compound  space group  theory  cell volume per atom [Å³ per atom]  observed
Li2CoO2  I-4m2  r2SCAN+rVV10  9.6  -
rutile-type calcium chloride  -  PBE  29.1  CaCl2 (Pnnm): volume = 28.09 Å³/atom (diffraction)
Li2Ba6Cd2S9  P3m1, #156  r2SCAN+rVV10  28.2  -
LuScNi2  Pmmn  r2SCAN  17.3  -
ferrous fluoride  C2/m, #12  r2SCAN+U  12.2  FeF2 (P42/mnm): volume = 12.16 Å³/atom (diffraction)
Bi2CoHfO6  Pc  r2SCAN+U  13.3  -
Zr2As  P6_3/mmc, #194  r2SCAN  22.3  -
Ba2TmPaO6  Fm-3m, #225  r2SCAN  16.7  -
TiTa3Nb3Mo  Pmm2  r2SCAN+rVV10  17.4  -
Cs2TlAsBr6  Fm-3m  r2SCAN+rVV10  36.7  -
BaMnBeAs2  I-4m2  r2SCAN  21.7  -
nickel orthotitanate  I4/mmm, #139  r2SCAN+U  10.0  -
GdTa3O9  P321, #150  PBE  13.8  -
V4Mo2O13  C2/m, #12  r2SCAN  12.1  -
LiLuZnAs2  P3m1, #156  r2SCAN+rVV10  19.2  -
rubidium hexafluorobromate(V)  Fm-3m, #225  PBE0  26.0  -
Li3LaAs2  P-3m1, #164  r2SCAN  19.3  -
MgAgAs  F-43m  r2SCAN  20.1  volume = 20.25 Å³/atom (diffraction)
LiLu2TaO6  R3, #146  r2SCANh  12.6  -
Hg2TiI6  P-1, #2  vdW-DF3-opt2  35.3  -
CuGaSnS4  Imma  r2SCAN  19.3  -
LaBN2  R-3c, #167  r2SCANh  13.0  LaBN2 (P-1): volume = 12.64 Å³/atom (diffraction)
K2AgCoF6  P21/c  r2SCAN+rVV10  14.1  -
KIrCd3  Pm-3m, #221  r2SCAN  28.5  -